Computed values

crystal; space group; system; functional; remark; computed VBM–CBM gap [eV]; measured
NaAlSe2; I-42d, #122; -0.8% axial strain in the [110] direction; DD-PBE0; -; 4.27; -
WAs; Cmcm, #63; (001) in-plane biaxial strain of +1.5%; HSE06; -; 0.00; -
La3TiO4Cl5; Pnma, #62; (100) in-plane biaxial strain of -1%; HSE06; -; 5.17; -
IrPtGe2Si2; R-3m; on the lattice of IrNiGe2Si2; r2SCAN-L; -; 0.00; -
Sc5Co4Si; P4/mmm, #123; -; PBEsol; -; 0.00; -
Na6AsPS8; Pm, #6; -1% axial strain in the [001] direction; SG4; -; 2.25; -
Li3TaNb2Co3Al3; P1; -; LDA; doubtful: the gap is so narrow that the bands may be crossed or inverted; 0.08; -
Ba3La3YO9; R3, #146; -; HSE12; -; 4.93; -
HfSnPtS6; P-31c, #163; -; HSE06; -; 2.26; -
Pt3Pd4; R3, #146; -; HSE06; -; 0.00; -
monoclinic Cu2SiS3; Cc; -; PBEsol+U; -; 1.75; band gap 2.56 eV (powder)
InSbS3; Cmc21; on the lattice of InSbSe3; HSE06+D3; -; 1.26; -
Ta2NbVC3; Cm, #8; in the Ta2HfVC3 lattice; mTASK; -; 0.00; -
SrMg4O5; C2/m; +1.5% biaxial strain in the (001) plane; SCAN+rVV10; -; 4.05; -
Cu2Ge3; P63/mmc, #194; -; HSE06; -; 0.00; -
Rh8Cu; I4/mmm, #139; in the Co8Cu lattice; PBEsol; -; 0.00; -